chalcopyrite CuBSe₂, +1.5% equibiaxial strain in (001)
functional: PBEsol
atomic volume: 17 Å^3/atom

CdMg₃S₂Te₂ (space group Pm)
functional: r2SCAN
shortest Te–X distance (X in the first shell): 2.724 Å
distance from Te to its farthest first-shell neighbor: 2.805 Å

Sc2Ni2Ge (space group Immm), +3% biaxial strain in the (010) plane, other dimensions held
functional: r2SCAN
D(E) averaged from about 0.2 eV below to about 0.2 eV above E_F: 0.684 states/eV per atom
ΔE vs. the undeformed cell: 23.41 meV per atom
⟨σ_∥⟩ (tension positive): 7.454 GPa

Hf₂Mo (space group P4/mmm), lattice parameters set to Ta₂Mo values
functional: r2SCAN
nearest-neighbor distance averaged over all atoms: 2.759 Å
average Hf-site bond length (first coordination sphere): 2.998 Å

ZnCd2 (space group Fm-3m), on the lattice of ZnSn2
functional: r2SCAN+rVV10
remark: doubtful
D(E) averaged from about 0.2 eV below to about 0.2 eV above E_F: 0.373 states/eV per atom
avg. Fermi velocity v_F: 12.35 10⁵ m/s

Sr₂GeO₄ (space group Ama2), -3% equibiaxial strain in (010)
functional: r2SCAN
remark: without LO-TO splitting
ω_max(Γ): 775 cm⁻¹

Sc2InYN4 (space group P2/m)
functional: PET-OMat-S (machine-learned potential)
atomic volume: 13 Å^3/atom

BeCdSeTe (space group Pmm2), +1.5% uniaxial deformation along [001], cell otherwise fixed
functional: PBEsol
remark: doubtful
static relative permittivity: 11

Ba₃Hf₂O₇ (space group I4/mmm), -1.5% equibiaxial strain in (100)
functional: r2SCAN
remark: without LO-TO splitting
ω_max(Γ): 709 cm⁻¹

Zr₂Co₂NiPd (space group C2/m)
functional: PBEsol+SOC
D(E) averaged from about 0.2 eV below to about 0.2 eV above E_F: 1.183 states/eV per atom

NiAu₄Li (space group P4/mmm)
functional: r2SCAN+rVV10
atomic volume: 15 Å^3/atom

V₂Pt₃Zn (space group P4/mmm)
functional: HSE06
D(E) averaged from about 0.2 eV below to about 0.2 eV above E_F: 0.370 states/eV per atom

Ba₂AgCu (space group R3m), -3% equibiaxial strain in (112̄0)
functional: BEEF-vdW
atomic volume: 39 Å^3/atom

BeZnSi2Bi4 (space group I-4)
functional: r2SCAN
remark: without LO-TO splitting
ω_max(Γ): 428 cm⁻¹

Ca₂CdTe₃ (space group P3̄m1)
functional: PBEsol
electron effective mass: 0.34 m0

MgSnP₂ (space group I4̄2d)
functional: LDA
atomic volume: 24 Å^3/atom

Co₇Al (space group Fm3̄m), +1.5% uniaxial deformation along [001], cell otherwise fixed
functional: r2SCAN
frequency of the lowest Γ-point optical mode (negative values denote imaginary frequencies): 129.2 cm⁻¹

chalcopyrite MgSiP₂
functional: vdW-DF-cx
atomic volume: 21 Å^3/atom
experimental value: volume = 20.65 Å³/atom (diffraction)

D0a TiCu₃, -1.5% axial strain in the [100] direction
functional: EAM (force field)
frequency of the lowest Γ-point optical mode (negative values denote imaginary frequencies): 79.22 cm⁻¹

Mg₂GeO₄ (space group Fddd)
functional: rigid-ion Morse (force field)
remark: without LO-TO splitting
ω_max(Γ): 931 cm⁻¹
experimental value: Mg2GeO4 (Fd-3m): highest zone-centre phonon = 777 cm⁻¹ (powder, Raman)

Cu₂GaBTeSe₃ (space group P1)
functional: HSE06
mean Te NN distance: 2.274 Å

MnP-type NiSi (space group Pnma), +1.5% uniaxial strain along [010]
functional: r2SCAN
lattice parameter a: 5.062 Å
cell length b: 3.416 Å
unit cell dimension c: 5.519 Å
ρ: 6.039 g/cm³
nearest-neighbor distance averaged over all atoms: 2.264 Å
shortest Ni–X distance (X in the first shell): 2.264 Å
experimental value: NiSi (Pnma): a = 5.182, b = 3.334, c = 5.619 Å (powder X-ray diffraction, on the paper's own axes); unstrained NiSi (B31 (MnP type), Pnma): density = 5.86 g/cm³

MgIrZn2 (space group I4/mmm)
functional: LDA
atomic volume: 14 Å^3/atom

ZnHfN₂ (space group P3m1), pressure: 10 GPa
functional: B1WC
computed band-gap energy: 3.4 eV

LaNi₅Al₂ (space group I4/mmm)
functional: r2SCAN
frequency of the lowest Γ-point optical mode (negative values denote imaginary frequencies): 77.07 cm⁻¹

Rh₂CdHg₃ (space group Cmmm), +1.5% axial strain in the [010] direction
functional: HSE06
atomic volume: 18 Å^3/atom

CoCuAl₄ (space group R3̄m), lattice parameters set to PtCuAl₄ values
functional: r2SCAN
ρ_0λ along c: 11.97 10⁻¹⁶ Ω m²

TiO2-II (space group Pbcn)
functional: HSE06
computed direct band gap: 4.297 eV
experimental value: TiO2 (anatase, I41/amd): smallest direct gap = 3.98 eV (experiment quoted from earlier work)

Rb₂SeCl₄IBr (space group I4mm)
functional: rSCAN
computed band-gap energy: 1.9 eV

scheelite-type CaMoO4 (space group I41/a), +2% biaxial strain in the (110) plane
functional: MACE-MPA-0 (machine-learned potential)
atomic volume: 14 Å^3/atom
experimental value: unstrained CaMoO4 (I41/a): volume = 12.99 Å³/atom (298 K, diffraction)

TiAuZnGa (space group Pmmm)
functional: PBEsol
incompressibility: 135 GPa

Mn (space group R3̄m), pressure: 5 GPa
functional: r2SCAN-L
D(E) averaged from about 0.2 eV below to about 0.2 eV above E_F: 1.395 states/eV per atom
avg. Fermi velocity v_F: 2.839 10⁵ m/s